DFT results

When a rhombohedral Sc₃CuSiS₇(0001) slab in #148 is calculated with DFT-r2SCAN, the surface formation energy is 0.21 J m⁻².
We ran DFT-r2SCAN on a tetragonal AlGaZrGe(114) slab in #119 and found that its work function φ is 4.19 eV.
We ran DFT-r2SCAN on wolframite-type scandium orthotantalate and found that its ΔHf is -3.48 eV atom⁻¹.
We ran r2SCAN+rVV10 on triclinic Al₃In₃SiS₈ in #2 and found that its net magnetization is 0.00 μB per atom.
When triclinic La₂B₄O₉ in #2 is calculated with DFT-r2SCAN, the density ρ is 4.99 g/cm3, the ΔE vs. competing phases is 8 meV/atom and the atomization energy per atom is 6.94 eV atom⁻¹.
When trigonal Zr₅₇O₂₃ in #150 is calculated with DFT-r2SCAN, the weighted surface energy γ̄ (Wulff shape) is 1.39 J m⁻², the surface area fraction of the dominant form on the equilibrium crystal shape is 50 %, the flatness of the Wulff construction is 2.15, the elongation of the equilibrium crystal shape is 1 and the energy of formation of a 5 nm nanocrystal is -1.480 eV atom⁻¹.
We ran r2SCAN+D4 on triclinic HfH₂TeO₆ in #1 and found that its net magnetization is 0.00 μB per atom.
Measurements on TcSrO3 (Pnma) find an ordered moment of 2.13 μB (for Tc, at a low temperature). We ran DFT-r2SCAN on orthorhombic TcSrO₃ in #62 and found that its largest local moment is 1.49 μB, its magnetisation μ0M is 0.00 T and its energy of the lowest non-ferromagnetic order relative to the ferromagnetic state is -349 meV per magnetic atom.
We ran DFT-r2SCAN on hexagonal Mn₃NaSi₃ in #176 and found that its mean atomic volume is 14.4 Å3/atom.
We ran DFT-r2SCAN on orthorhombic InKRb₂Sb₂ in #72 and found that its net magnetization is 0.00 μB per atom.
We ran DFT-PBEsol on a cubic BeRuZrSi(111) slab in #216 (remark: may be polar) and found that its surface formation energy is 1.78 J m⁻².
When rhombohedral HfMgLi₆O₆ in #146 is calculated with DFT-HSE06, the calculated VBM–CBM gap is 6.85 eV.
We ran DFT-r2SCAN on hexagonal GaCo₃ in #194 and found that its mean atomic volume is 11.4 Å3/atom.
We ran DFT-r2SCAN on CoHf29N40 in C2/m and found that its net magnetization is 0.00 μB per atom.
We ran DFT-r2SCAN on tetragonal Rh₄CsGe₂As in #129 and found that its calculated VBM–CBM gap is 0.00 eV.
We ran DFT-r2SCAN on a tetragonal Zn₃Ba₅O(001) slab in #123 (remark: on the BaO side of (001), N next to Ba, H to Ba and O) and found that its ΔE‡_diss(NH₃*, r²SCAN) is 0.24 eV and its r2SCAN transition-state energy for NH₃ dissociation is -0.32 eV.
When zincblende beryllium telluride is calculated with r2SCAN+rVV10, the mean atomic volume is 22.6 Å3/atom.
When monoclinic Lu₂SeS₂ in #15 is calculated with a fit to the RPA's screening (on r2SCAN's bands), the screening parameter is 1.29 Å⁻¹.
We ran G₀W₀@r2SCAN on orthorhombic LiGeSi₃As₄ in #55 (start: r²SCAN) and found that its min. Eg^dir (G0W0, r2SCAN start) is 1.95 eV and its energy difference between the lowest direct and fundamental quasiparticle gaps (G₀W₀, r²SCAN starting point) is 0.46 eV.
We ran r2SCAN+rVV10 on an orthorhombic Bi₃KCs₆F₂₀(111) slab in #42 (remark: perhaps lowered by a distortion) and found that its surface formation energy is 0.23 J m⁻².
When BaMgI4 in I41/a is calculated with DFT-HSE06, the calculated VBM–CBM gap is 4.41 eV.
When orthorhombic Ti₂HfO₆ in #70 (compare: mixture) is calculated with LDA against the same mixture relaxed again, the energy above the competing phase assemblage in the local-density approximation is 46 meV/atom.
We ran r2SCAN+U on monoclinic Fe₁₆CdGe₇O₃₂ in #8 and found that its ΔHf is -1.69 eV atom⁻¹.
When monoclinic RbKNa₂Bi₂Si₂O₁₃C₂ in #3 is calculated with DFT-HSE06, the calculated VBM–CBM gap is 4.91 eV.
We ran DFT-r2SCAN on monoclinic MgY₂GeO₆ in #14 and found that its bulk modulus K is 181 GPa.
Experimentally, ZnO (P63mc) has a volume of 11.90 Å³/atom (298 K, diffraction). When orthorhombic zinc monoxide in #65 is calculated with DFT-r2SCAN, the mean atomic volume is 11.2 Å3/atom.
We ran DFT-r2SCAN on rhombohedral Ga₃P₆N₁₃ in #160 and found that its bulk modulus K is 158 GPa.
When Ti2HgH in P4/nmm is calculated with DFT-r2SCAN, the net magnetization is 0.00 μB per atom.
When a Vac_O (q = 0) center in monoclinic ZrTeO₅ in #14 (O-rich) is calculated with DFT-r2SCAN, the formation energy E_f is 1.44 eV.
When tetragonal CdSrPF in #129 is calculated with r2SCAN+rVV10, the net magnetization is 0.00 μB per atom.
When YNb2C3 in P63/mmc is calculated with DFT-r2SCAN, the mean atomic volume is 12.8 Å3/atom.
We ran DFT-r2SCAN on tetragonal PtNiSi in #129 and found that its shear modulus G is 78 GPa and its Young's modulus is 210 GPa.